DFT results

Formula & Symmetry & Method & Volume [Å^3/atom] & measured \\
\hline
tetragonal Na3SbS4 & - & hybrid DFT (HSE06) & 24 & volume 23.39 Å³/atom (diffraction) \\
hexagonal CdSe & - & PBE0 & 29 & volume 28.05 Å³/atom (diffraction) \\
spinel ZnCr2Se4 & - & DFT (r2SCAN) & 21 & - \\
MnGeO3 & Pbca & DFT (r2SCAN) & 12 & volume 12.20 Å³/atom (diffraction) \\
hexagonal B2 Co3 Y1 & P6/mmm & r2SCANh & 11 & volume 11.18 Å³/atom (diffraction) \\
tetragonal LaC2 & I4/mmm & rev-vdW-DF2 & 17 & volume 16.95 Å³/atom (diffraction) \\
A15 Mo3Ga & - & revPBE & 15 & volume 15.05 Å³/atom (35 K, diffraction) \\
cubic H1 Na1 & Fm-3m & B3LYP & 14 & volume 14.53 Å³/atom (diffraction) \\
Heusler Co2TiAl & Fm-3m & revPBE & 13 & - \\
Li3NiCoMnO6 & C2 & revPBE+D3 & 8 & - \\
Mn5Si3-type Zr5Si3 & P63/mcm & PET-MAD (a learned potential that was trained on r2SCAN), at its own relaxed structure and not DFT's & 19 & volume 18.71 Å³/atom (diffraction) \\
cubic NiSe2 & - & BLYP & 19 & volume 17.65 Å³/atom (diffraction) \\
LiCaAlF6 (LiCAF) & - & r2SCANh & 12 & volume 11.63 Å³/atom (diffraction) \\
gamma-InSe & R3m & PBE0 & 32 & - \\
antimonselite (Sb2Se3) & - & DFT-PBE & 30 & volume 27.09 Å³/atom (diffraction) \\
NaCl-type YbP & - & rev-vdW-DF2 & 22 & volume 21.39 Å³/atom (diffraction) \\
GdPt & Pnma & r2SCANh & 23 & volume 22.25 Å³/atom (diffraction) \\
rhombohedral F3 Ga1 & R-3c & rev-vdW-DF2 & 12 & volume 11.77 Å³/atom (293 K, diffraction) \\
Rb2AgVS4 & Fddd & HSEsol & 28 & volume 28.16 Å³/atom (diffraction) \\
monoclinic B3 Na1 O5 & P2_1/c & DFT (r2SCAN) & 11 & volume 11.12 Å³/atom (diffraction) \\
modified-fluorite RuO2 & - & DFT (r2SCAN) & 9 & RuO2 (P42/mnm): volume 10.46 Å³/atom (diffraction) \\
BiPS4 & Ibca & BLYP & 29 & volume 24.13 Å³/atom (diffraction) \\
InNbO4 & P2/c & r2SCAN+D4 & 12 & volume 11.96 Å³/atom (diffraction) \\
monoclinic F6 Gd1 K3 & P2_1/c & DFT-PBE & 20 & - \\